Calculated properties

CsKBa$_4$As$_2$Br$_4$ [Imm2, no. 44] / PET-OMat-S (machine-learned potential) / bulk modulus K: 20 GPa
Be3Y2As4 [P-6m2] / WC / bulk modulus K: 72 GPa
2H-GaAs / GFN1-xTB (tight binding) / bulk modulus K: 54 GPa; vs measured: GaAs (F-43m): bulk modulus 74.66 GPa (298 K, isothermal)
Y$_2$Sc$_3$N$_5$ [C2/m, no. 12] / PET-MAD-S 1.6 (machine-learned potential) / bulk modulus K: 163 GPa
Pt$_6$Si$_3$Ge [C2/m, no. 12] / PET-OMat-S (machine-learned potential) / bulk modulus K: 190 GPa
Nb$_3$CN$_2$ [Amm2, no. 38] / PET-OMat-S (machine-learned potential) / bulk modulus K: 296 GPa
Ta$_2$NbC$_3$ [C2/m, no. 12] / PET-OMAD-S (machine-learned potential) / bulk modulus K: 298 GPa
Si$_2$GeC [P$\bar{4}$m2, no. 115] / GFN1-xTB (tight binding) / bulk modulus K: 125 GPa
HfTaC2 [P4/mmm] / DFT-PBEsol / bulk modulus K: 300 GPa
GaAlPSb [R3m, no. 160] / DFT-PBE / bulk modulus K: 61 GPa
zinc-blende AlP [F-43m] / DFT-PBEsol (remark: doubtful) / bulk modulus K: 87 GPa; vs measured: bulk modulus 95 GPa
Mo$_3$S$_4$Se$_2$ [Cm, no. 8] / PET-OMAD-S+D3(BJ) (machine-learned potential) / bulk modulus K: 78 GPa
CoNiAl$_2$ [P4/mmm, no. 123] / DFT-PBEsol / bulk modulus K: 177 GPa
Cs$_2$PdPt$_2$S$_4$ [C2/m, no. 12] / DFT-PBEsol / bulk modulus K: 24 GPa
TaWMo$_2$S$_5$Se$_3$ [Pm, no. 6] / GFN1-xTB (tight binding) / bulk modulus K: 54 GPa
InGaSb2 [P3m1] / DFT-PBE / bulk modulus K: 40 GPa
Fe$_3$Cu$_3$Al$_2$ [R$\bar{3}$m, no. 166] / EAM (force field) / bulk modulus K: 129 GPa
Ti$_4$AlSi$_3$ [I4/mmm, no. 139] / MACE-MPA-0 (machine-learned potential) / bulk modulus K: 149 GPa
YInSc$_4$Al$_4$N$_{10}$ [P$\bar{1}$, no. 2] / PET-OMAD-S (machine-learned potential) / bulk modulus K: 194 GPa
LaFeO$_3$ [Pm$\bar{3}$m, no. 221] / DFT (r2SCAN) (remark: doubtful) / bulk modulus K: 151 GPa; vs measured: LaFeO3 (Pnma): bulk modulus 172 GPa (high-pressure diffraction)
Na$_2$Ga$_3$ [I4/mmm, no. 139] / PET-MAD-S 1.6 (machine-learned potential) / bulk modulus K: 32 GPa
TiIrO$_4$ [Cmmm, no. 65] / MACE-MPA-0 (machine-learned potential) / bulk modulus K: 207 GPa
Li3NbS4 [P-43m] / DFT-PBE / bulk modulus K: 10 GPa
S [P3$_2$21, no. 154] / PBE+D3(BJ) / bulk modulus K: 16 GPa; vs measured: S (amorphous, glassy): bulk modulus 7.9 GPa (273 K)
diamond-cubic Ge / DFT (LDA) / bulk modulus K: 73 GPa; vs measured: bulk modulus 77 GPa (diamond cubic)
IrWO$_5$ [Amm2, no. 38] / PET-OMat-S (machine-learned potential) / bulk modulus K: 193 GPa
YB$_2$C$_2$ [P4/mbm, no. 127] / DFT-PBEsol / bulk modulus K: 186 GPa; vs measured: bulk modulus 116 GPa (polycrystal)
HgTe [F-43m] / PET-MAD-S 1.6 (machine-learned potential) / bulk modulus K: 37 GPa; vs measured: bulk modulus 44 GPa (zincblende)
WMoN$_2$ [P3m1, no. 156] / DFT-PBEsol / bulk modulus K: 301 GPa
Mg$_2$Al$_3$InS$_8$ [R$\bar{3}$m, no. 166] / DFT-PBE / bulk modulus K: 75 GPa
MgCdCr4Se8 [F-43m] / MACE-MPA-0 (machine-learned potential) / bulk modulus K: 65 GPa
Hf2ZrCN2 [Imm2] / PET-OMAD-S (machine-learned potential) / bulk modulus K: 242 GPa